tetragonal BaTiO₃ (P4mm, No. 99) by rigid-ion Morse (force field) (remark: doubtful) => mean atomic volume 12.8 Å3/atom [expt.: volume = 12.85 Å³/atom (diffraction)]
CuPt-type InGaAs₂ by DFT (PBEsol) => mean atomic volume 25.4 Å3/atom
Bi₅SbTe₉ (Cm, No. 8) by PBE+D3(BJ) => mean atomic volume 33.3 Å3/atom
NaLi₂AgCl₄ (R3m, No. 160) by DFT (PBE) => mean atomic volume 20.1 Å3/atom
rhombohedral Bi (R-3m) by PET-OMat-S (machine-learned potential) => mean atomic volume 36.7 Å3/atom [expt.: volume = 35.38 Å³/atom (diffraction)]
Cs2PbSnBrCl5 (I4mm) by r2SCAN meta-GGA => mean atomic volume 36.3 Å3/atom
PtAl (P4/mmm, No. 123) by MEAM (force field) (remark: doubtful: it relaxed to a cell whose proportions differ from the given one's by over 8%) => mean atomic volume 14.0 Å3/atom
SbPO₄ (P2₁/m, No. 11) by SevenNet-0+D3(BJ) (machine-learned potential) => mean atomic volume 13.5 Å3/atom
Si7C (P-43m) by MEAM (force field) => mean atomic volume 17.6 Å3/atom
Al₃InP₄ (P4̄3m, No. 215) by GFN1-xTB (tight binding) => mean atomic volume 22.6 Å3/atom
ZnAl₂Se₄ (C2, No. 5) by DFT (PBEsol) => mean atomic volume 23.6 Å3/atom [expt.: ZnAl2Se4 (I-4): volume = 23.58 Å³/atom (diffraction)]
GaAl₂Sb₃ (P3m1, No. 156) by DFT (PBE) => mean atomic volume 30.2 Å3/atom
Hg₂PbSnS₄ (Cmmm, No. 65) by DFT (PBEsol) => mean atomic volume 22.2 Å3/atom
MgCd2Cl6 (P-31m) by r2SCAN+D3(BJ) => mean atomic volume 23.8 Å3/atom
W₂MoO₉ (P3̄m1, No. 164) by PET-OMAD-S (machine-learned potential) => mean atomic volume 13.7 Å3/atom
Co₂PtPd (Pmmm, No. 47) by DFT (PBE) => mean atomic volume 13.4 Å3/atom
Ga₂AsSb (P3m1, No. 156) by DFT-LDA => mean atomic volume 25.0 Å3/atom
zinc-blende AlP (F4̄3m, No. 216) by DFT (PBE) => mean atomic volume 20.9 Å3/atom
In₃P₂Sb (I4̄m2, No. 119) by DFT (PBEsol) => mean atomic volume 28.1 Å3/atom
W2Ga5 (P4/mbm) by PET-MAD-S 1.6 (machine-learned potential) => mean atomic volume 15.9 Å3/atom
Cs₂Li₂Br₃Cl (P4mm, No. 99) by DFT (PBEsol) => mean atomic volume 31.2 Å3/atom
TaVP2 (Imm2) by DFT (PBE) => mean atomic volume 14.7 Å3/atom
MgCd2O3 (Cm) by MACE-MPA-0 (machine-learned potential) => mean atomic volume 15.3 Å3/atom
In₂AlGaO₆ (R3, No. 146) by MACE-MPA-0+D3(BJ) (machine-learned potential) => mean atomic volume 11.4 Å3/atom
ε-GaTe by DFT-LDA => mean atomic volume 28.7 Å3/atom [expt.: GaTe (C2/m): volume = 29.94 Å³/atom (diffraction)]
K₂MgH₂F₂ (I4/mmm, No. 139) by DFT (PBEsol) => mean atomic volume 15.4 Å3/atom
quaternary Heusler VFeCoAl by DFT (PBEsol) => mean atomic volume 11.4 Å3/atom
PbGe₃ (Cmcm, No. 63) by DFT (PBEsol) => mean atomic volume 27.4 Å3/atom
K₃SO₂ (P3, No. 143) by DFT (PBE) => mean atomic volume 23.2 Å3/atom
β-Si₃N₄ (P6₃/m, No. 176) by non-SCC DFTB (tight binding) => mean atomic volume 10.5 Å3/atom [expt.: volume = 10.40 Å³/atom (295 K, diffraction)]
HgZnTe2 (R3m) by PET-OMat-S+D3(BJ) (machine-learned potential) => mean atomic volume 31.6 Å3/atom
ZrSiO₄ (F4̄3m, No. 216) by rigid-ion Morse (force field) => mean atomic volume 24.4 Å3/atom [expt.: ZrSiO4 (I41/amd): volume = 10.90 Å³/atom (diffraction)]